Computed values

[PBE] ordered WSe1.5Te0.5, sheet: electron effective mass m* = 0.40 m₀
[LDA] ScCu2GaO4 (C2/m): ΔH_f = -2.05 eV/atom
[PET-MAD-S 1.6 (machine-learned potential)] zinc-blende gallium(III) phosphide (F-43m): mean atomic volume = 20.2 Å³/atom; vs lab value: volume = 20.24 Å³/atom (diffraction)
[PBE] LaTaP2I2 (R-3m): ΔH_f = -0.29 eV/atom
[LAK] ordered W0.8Mo0.2N (P-6m2), +2% biaxial strain in the (0001) plane: DOS near E_F (about ±0.2 eV) = 0.574 states/eV per atom, E_strain = 16.08 meV/atom, average in-plane normal stress (+ tensile, − compressive) = 12.20 GPa
[PBE] LiCoAs (P4/nmm): DOS near E_F (about ±0.2 eV) = 0.766 states/eV per atom
[PBE] TiNiAl (P3m1): mean atomic volume = 14.3 Å³/atom
[r2SCAN] spinel MgRh2O4: Poisson's ratio (Voigt–Reuss–Hill average) = 0.361, aggregate compressional wave velocity V_P = 6.508 km/s, transverse sound velocity v_t of the polycrystalline aggregate = 3.033 km/s, Debye temperature derived from elastic moduli = 455.0 K
[PBEsol] ordered W0.5Mo0.5S2, sheet: electron affinity χ = 4.00 eV
[HSE06@PBE] PbPS3, sheet: electron affinity χ = 3.83 eV
[GLLB-SC] Sc2Ge2Te5 (P-3m1), -2.4% biaxial strain in the (0001) plane: computed minimum vertical band gap = 1.075 eV
[WC] tin carbide (SnC) (P63mc), +3% uniaxial strain along [1-100]: reciprocal of the direction-averaged inverse hole effective mass = 0.172 m₀, E_strain = 9.887 meV/atom, uniaxial normal stress (compression negative) = 6.458 GPa
[PBE+D3(BJ)] Ta4SnSe10 (R3m), +2.4% biaxial strain in the (0001) plane: E_strain = 13.10 meV/atom, average in-plane normal stress (+ tensile, − compressive) = 4.039 GPa
[HSE06@PBE] ordered Hg0.5Zn0.5S (P3m1), +0.5% biaxial strain in the (10-10) plane: computed minimum vertical band gap = 1.410 eV
[LDA] ordered Hg0.5Zn0.5Se (R3m), +0.8% biaxial strain in the (11-20) plane: mean atomic volume = 25.0 Å³/atom
[HSE06@PBE] beta-tridymite silicon dioxide, +1.6% uniaxial strain along [0001]: computed energy band gap = 7.08 eV; vs lab value: unstrained SiO2 (amorphous, fused silica): band gap = 9.0 eV (298 K)
[PBE] SrHg2Si2 (Imm2), -1.2% biaxial strain in the (001) plane: DOS near E_F (about ±0.2 eV) = 0.298 states/eV per atom, E_strain = 2.119 meV/atom, average in-plane normal stress (+ tensile, − compressive) = -1.150 GPa
[PBE+D3] chalcopyrite copper aluminium diselenide, +1.5% biaxial strain in the (001) plane: computed minimum vertical band gap = 0.906 eV; vs lab value: unstrained CuAlSe2 (chalcopyrite, I-42d): band gap = 2.67 eV (298 K)
[r2SCAN] barium metal (Ba) (Im-3m) (remark: doubtful): average electron speed at the Fermi level = 3.768 10⁵ m/s
[PBEsol] Cd2ZnO3 (C2/m): ΔH_f = -0.90 eV/atom
[PBE] ordered W0.125Mo0.875 (P2/m), +1.6% biaxial strain in the (100) plane: computed energy band gap = 0.00 eV
[vdW-DF-cx] V2W3N5 (P-6m2) (remark: doubtful: it includes the strain energy of another functional's geometry): ΔH_f = -1.00 eV/atom
[optB88-vdW] germanium monosulfide (GeS) (Ibam) (remark: doubtful: it includes the strain energy of another functional's geometry): ΔH_f = -0.31 eV/atom; vs lab value: GeS (Pnma): formation enthalpy = -69 kJ/mol (298 K)
[PBEsol] Sn5Si2C3 (Cm): ΔH_f = 0.65 eV/atom
[PBEsol] Pb2TiTaO6 (P4/mmm), -0.8% uniaxial strain along [110]: mean atomic volume = 12.6 Å³/atom
[PBEsol] BaCdFeH6 (F-43m): wavenumber of the lowest-lying optical phonon at the Brillouin zone centre (negative if imaginary) = 32.60 cm-1, average ε_∞ = 7.486
[LDA] MgPbO2 (P4mm): electron effective mass m* = 0.37 m₀
[PBE0@PBE] FeSi-type osmium monosilicide: computed energy band gap = 1.64 eV; vs lab value: band gap = 0.34 eV (cubic FeSi type, 300 K)
[PET-MAD-S 1.6 (machine-learned potential)] Sc5GaN6 (P2/m): ΔH_f = -1.87 eV/atom
[PET-OMAD-S+D3(BJ) (machine-learned potential)] TaNbO5 (P2/m), -0.5% biaxial strain in the (010) plane: E_strain = 0.964 meV/atom, average in-plane normal stress (+ tensile, − compressive) = -2.577 GPa
[PBE+D3(BJ)] 3R-tungsten diselenide, at 2 GPa: mean atomic volume = 19.1 Å³/atom; vs lab value: WSe2 (P63/mmc) at ambient pressure: volume = 20.15 Å³/atom (diffraction)
[PET-OMAD-S (machine-learned potential)] BST50 (BaSrTi2O6) (P4/mmm), +1.2% uniaxial strain along [100]: mean atomic volume = 12.2 Å³/atom